crystal	space group	case	experiment	theory	remark	result
K4BePAs	R3m	neutral As vacancy, 28-atom cell	-	PBE+D3	doubtful: a missing or small moment may come from starting with too little spin, or none	net spin magnetisation per cell 0.000 Bohr magnetons; maximum local spin moment 0.000 Bohr magnetons
GaAlO3	Pm, No. 6	-	-	DFT-PBEsol	-	ΔH_f -2.5 eV atom⁻¹
ZnMg3O4	C2/m, No. 12	gold atom occupying a zinc lattice site, 1 in 4	-	mBJ	-	net spin magnetisation per cell 1 Bohr magnetons; maximum local spin moment 0.519 Bohr magnetons
SnSiC2	R3m, No. 160	-	-	DFT-PBE	-	calculated bandgap 1.0 eV
MoWO6	P4mm, No. 99	neutral antisite molybdenum on the tungsten sublattice, 32-atom cell	-	DFT-PBEsol	-	mean outward relaxation of the nearest neighbours around the defect -0.010 angstrom; maximum atomic displacement in the host lattice 0.016 angstrom
FeCo5	P-6m2	-	-	WC	-	density of states N(E) averaged over approximately E_F ± 0.4 eV 1.150 states/eV per atom; electron spin polarization in an energy window around E_F -32.51 %; maximum local spin moment 2.149 Bohr magnetons
beta-tin	-	(100) slab, 11.9 Å film	work function 4.4 eV ((100) face)	DFT-PBE	-	WF 4.1 eV
SrCu2As2	P-3m1	S substituting for As, 25% S	-	DFT-r2SCAN	-	lattice constant a 4.025 angstrom; lattice parameter c 7.179 angstrom; mean dopant-site bond length (CN = 4) 2.455 angstrom; ΔV/V (per-atom volumes) -2.331 %
Sr2PdO3	Immm	neutral O vacancy (next to 1 Pd), under +3.6% of biaxial strain in the (001) plane, 30-atom cell, from the pure elements	-	SevenNet-l3i5 (machine-learned potential)	-	formation enthalpy 3.2 eV
wurtzite cadmium telluride	-	(10-10) slab, 12.1 Å film	CdTe (zinc blende, F-43m): electron affinity 4.3 eV	DFT-PBE	-	electron affinity χ 4.1 eV
Sc2Y2Si3	P-6m2, No. 187	(11-20) slab, 4.7 Å film	-	DFT-PBEsol	-	ionization energy 3.5 eV
brookite titanium dioxide	Pbca, No. 61	(010) slab, 9.3 Å film	TiO2 (brookite, Pbca): mean surface energy 1 J/m² (calorimetry)	Buckingham (force field)	-	γ_surf 2.2 J/m²
ReSnS4	P-6m2, No. 187	neutral sulfur vacancy (next to 3 Sn), 24-atom cell	-	PBE+D3(BJ)	-	mean outward relaxation of the nearest neighbours around the defect -0.058 angstrom; maximum atomic displacement in the host lattice 0.163 angstrom
ThReB4	Cmmm	(010) surface, 4.8 Å film	-	DFT-r2SCAN	-	density of states N(E) averaged over approximately E_F ± 0.2 eV 0.773 states/eV per atom
M'-type yttrium tantalate	-	-	formation enthalpy -2067 kJ/mol (M' monoclinic, powder, 298 K, oxide melt solution calorimetry with literature oxide enthalpies)	DFT-PBE	doubtful: it includes the strain energy of another functional's geometry	ΔH_f -3.3 eV atom⁻¹
HgCdTe2	P4/mmm, No. 123	-	-	PET-OMat-S (machine-learned potential)	-	mean atomic volume 29 A^3/atom
α-VSr2O4	I4/mmm, No. 139	(001) slab, 12.6 Å film	-	DFT-PBEsol	-	density of states N(E) averaged over approximately E_F ± 0.2 eV 0.357 states/eV per atom; electron spin polarization in an energy window around E_F 83.04 %; maximum local spin moment 0.691 Bohr magnetons
Al3GaPAs3	Pm, No. 6	neutral aluminum vacancy (next to 4 As), 32-atom cell	-	DFT-r2SCAN	doubtful: the moment doesn't fit the electron count, so bands are partly filled on this k-mesh	net spin magnetisation per cell 1.519 Bohr magnetons; maximum local spin moment 0.200 Bohr magnetons
PbFCl-type SrFBr	-	(100) slab, 8.4 Å film	-	DFT-PBEsol	-	electron affinity χ 1.6 eV
PAsO4	Pnma	sheet, 1 layer	-	HSE06@PBE	-	calculated bandgap 6.4 eV
B1 barium selenide	-	-	band gap 3.42 eV (NaCl type, single crystal, 2 K, indirect, X conduction band to Γ valence band)	HSE06@PBE	-	calculated bandgap 2.8 eV
Hf6C5	C2/m, No. 12	(110) slab, 9.4 Å film	-	DFT-r2SCAN	-	density of states N(E) averaged over approximately E_F ± 0.2 eV 0.426 states/eV per atom
scandium monogermanide (ScGe)	Cmcm, No. 63	-	-	DFT-PBEsol	-	density of states N(E) averaged over approximately E_F ± 0.2 eV 0.502 states/eV per atom; average Fermi velocity 4.429 10⁵ m/s
NbScSe4	P2/m, No. 10	-	-	PBE+D3(BJ)	-	mean atomic volume 22 A^3/atom
CSi4	C2/m, No. 12	-	-	DFT-PBE	-	lattice constant a 6.989 angstrom; lattice parameter b 2.577 angstrom; lattice parameter c 16.18 angstrom; volumetric mass density 2.893 g cm⁻³; mean nearest-neighbor separation 2.144 angstrom; β (conventional cell) 101.5 degrees
SnPt3SSe7	Pm	neutral Pt vacancy (next to 2 S and 4 Se), 24-atom cell	-	PBE+D3(BJ)	-	mean outward relaxation of the nearest neighbours around the defect -0.019 angstrom; maximum atomic displacement in the host lattice 0.530 angstrom
rock-salt indium monotelluride	-	neutral interstitial oxygen atom, 32-atom cell	-	DFT-PBEsol	-	maximum atomic displacement in the host lattice 0.576 angstrom
GeSi2N4	Pm, No. 6	neutral nitrogen vacancy (site 4 of 8), 28-atom cell	-	DFT (LDA)	-	calculated E_LUMO − E_HOMO 0.000 eV
lithium chloride (LiCl)	P63mc, No. 186	(10-10) slab, 3.4 Å film	-	DFT-PBE	-	ionization energy 7.6 eV
Pd2Pt	P-3m1, No. 164	-	-	DFT-PBE	doubtful	density of states N(E) averaged over approximately E_F ± 0.4 eV 1.598 states/eV per atom
Ir2RuSc3P3	Amm2, No. 38	arsenic atom occupying a phosphorus lattice site (next to 4 Ir, 2 Ru and 3 Sc), 16.7% As	-	DFT-PBEsol	-	lattice constant a 3.852 angstrom; lattice parameter b 11.00 angstrom; lattice parameter c 6.353 angstrom; mean dopant-site bond length (CN = 9) 2.598 angstrom; ΔV/V (per-atom volumes) 1.626 %
ST12 germanium	-	neutral interstitial fluorine atom, 24-atom cell, from the pure elements	-	DFT-r2SCAN	doubtful: it includes the strain energy of another functional's geometry	formation enthalpy -2.1 eV